With mBEEF, we obtain for ScGaAl2N4 [Pm] (at 8 GPa) a V/N of 11.1 A^3/atom. Calculations on intermetallic YZrIr2Al [I-4m2, tetragonal] (+1.2% [001] uniaxial strain) with PET-OMat-S (machine-learned potential) (remark: without LO-TO splitting) yield a maximum zone-center phonon frequency (no LO-TO splitting) of 334 cm⁻¹. Calculations on MoAl3 [P4/mmm] with DFT-LDA yield a V/N of 15.2 A^3/atom. Measurements on MoAl3 (Cm) find a volume of 15.11 Å³/atom (diffraction). With r2SCAN meta-GGA, we obtain for Ca2PtGaO6 [R-3] a DOS near E_F (about ±0.4 eV) of 0.466 states/eV per atom and a highest Γ-point phonon frequency of the simulation cell of 742.5 cm⁻¹.